HSE06@PBE run on scheelite-type O4PbW(001) surface, 8.7 Å film finished: computed smallest direct gap = 4.309 eV [experiment: bulk O4PbW (I41/a): optical gap = 4.2 eV (room-temperature reflectance maximum)]
r²SCAN run on WMoSe2Te2 (space group Cm), sheet, 2 layers finished: computed smallest direct gap = 1.162 eV
WC run on orthorhombic rubidium oxide (RbO) (space group Immm), (100) face, 4.2 Å film finished: computed smallest direct gap = 1.017 eV
HSE03 run on WSeTe (space group P63mc), sheet, 2 layers (remark: doubtful: the step to a band edge, which was taken from another method's bands, may not hold here) finished: computed smallest direct gap = 0.990 eV